DFT results

trigonal AsGa3P2 (No. 156) / r2SCAN / volume: 21.1 Å³ per atom
Na2YAuCl6 (Fm-3m) / SevenNet-0 (machine-learned potential) / volume: 30.4 Å³ per atom
33R-SiC (R3m), -0.8% uniaxial strain along [0001] / PET-OMAD-S+D3(BJ) (machine-learned potential) / volume: 10.1 Å³ per atom [observed: unstrained SiC (P3m1): volume 10.33 Å³/atom (diffraction)]
monoclinic Hf3Se8Zr (No. 12), ordered variant in P-3m1 / PBE+D3(BJ) / volume: 24.3 Å³ per atom
cubic perovskite CaO3Ti / rigid-ion Morse (force field) / volume: 11.4 Å³ per atom [observed: CaO3Ti (Pnma): volume 11.17 Å³/atom (diffraction)]
IrMoO5 (Amm2), +3.6% biaxial strain in the (001) plane / r2SCAN / volume: 13.8 Å³ per atom
Al2PAs (P3m1), -2% biaxial strain in the (0001) plane / CHGNet 0.3.0 (machine-learned potential) / volume: 21.7 Å³ per atom
trigonal As2HgO6 (No. 162) / PBEsol / volume: 11.6 Å³ per atom [observed: volume 11.28 Å³/atom (293 K, diffraction)]
cubic BaO3Ti, pressure: 6 GPa / PBE / volume: 12.7 Å³ per atom [observed: BaO3Ti (Pm-3m) at ambient pressure: volume 12.86 Å³/atom (diffraction)]
trigonal AlAsGaSb (No. 156), pressure: 1.5 GPa / CHGNet 0.3.0 (machine-learned potential) / volume: 25.6 Å³ per atom
TaWMo2S8 (P-6m2) / GFN1-xTB (tight binding) / volume: 17.3 Å³ per atom
orthorhombic GeNb2Si7Ti6 (No. 47) / PBEsol / volume: 14.7 Å³ per atom
monoclinic I2O5 (No. 14), under biaxial strain of +3% in the (010) plane / r2SCAN / volume: 16.3 Å³ per atom
tetragonal Li2O6TaV (No. 83) / PET-OMAD-S (machine-learned potential) / volume: 10.4 Å³ per atom
AlB2-type B2Mg / PBE / volume: 9.6 Å³ per atom [observed: volume 9.68 Å³/atom (diffraction)]
hexagonal S2W (No. 194), pressure: 3 GPa / MACE-MPA-0+D3(BJ) (machine-learned potential) / volume: 17.1 Å³ per atom [observed: S2W (P63/mmc) at ambient pressure: volume 17.68 Å³/atom (diffraction)]